{"formula": "Be2SeS", "sg": "I-42d", "xc": "HSE06", "computed energy gap [eV]": 3.67}
{"formula": "Nd2Zr3O9", "sg": "P-1", "xc": "HSEsol", "total (electronic + ionic) dielectric constant": 27.3}
{"formula": "V2CrFe", "sg": "Fm-3m", "case": "(211) surface, no spin", "xc": "PBEsol", "work function Φ [eV]": 4.08}
{"formula": "Si3As", "sg": "C2/m", "xc": "r2SCAN0", "computed min. direct gap [eV]": 1.64, "D_calc [g/cm^3]": 3.04, "formation energy ΔEcp relative to the most competing phases [meV per atom]": 37}
{"formula": "ScPt2In", "sg": "Fm-3m", "case": "temperature: 300", "xc": "PET-MAD, anharmonic (SCPH), static frequency at 300 K, on a structure that the potential relaxed and DFT didn't", "static frequency of the lowest-lying zone-centre optic mode at 300 K by SCPH with a machine-learning interatomic potential [cm^-1]": 70}
{"formula": "Ti2O3", "sg": "Pnma", "xc": "r2SCAN+U", "average volume per atom [A^3/atom]": 10.6, "experimental value": "Ti2O3 (R-3c): volume = 10.44 Å³/atom (diffraction)"}
{"formula": "CaGa2N2", "sg": "Pnnm", "case": "(100) surface", "xc": "r2SCAN", "surface energy γ [J/m2]": 1.14}
{"formula": "TmY7Ac8O24", "sg": "P1", "xc": "r2SCAN", "average volume per atom [A^3/atom]": 16.2}